Calculated properties

When intermetallic TaAu3 (space group Fm-3m, No. 225) is calculated with GGA-PBEsol, the average volume per atom is 16.9 Å^3/atom.
When CoSbS (space group P2_13, No. 198) is calculated with GGA-PBEsol, the average volume per atom is 15.9 Å^3/atom. Experimentally, CoSbS (Pmn21) has a volume of 17.15 Å³/atom (diffraction).
We ran GGA-PBEsol on LiBGeO4 (space group I-4, No. 82) (ε_biax = +1.6% in the (001) plane) and found that its average volume per atom is 10.2 Å^3/atom. As measured, unstrained LiBGeO4 (I-4) has a volume of 9.99 Å³/atom (diffraction).
We ran LAK on AlB2N2P (space group P3m1, No. 156) (ε_biax = +1.5% in the (0001) plane) and found that its average volume per atom is 9.9 Å^3/atom.